crystal & space group & experiment & theory & result \\
\hline
NaIn2GaBr4 & P2/m & - & OFR2 & formation energy per atom -1.0 eV/atom \\
trigonal Sn2Ir2Ag & P-3m1 & - & MACE-MPA-0 (machine-learned potential) & softest optical mode frequency at q = 0 (negative if unstable) 68.92 1/cm \\
orthorhombic SnAg2SrGe & Imm2 & - & r2SCAN & theoretical E_g 0.0 eV \\
monoclinic AlNi & C2/m & AlNi (Pm-3m): volume = 11.96 Å³/atom (diffraction) & r2SCAN & volume per atom 12 Å^3/atom \\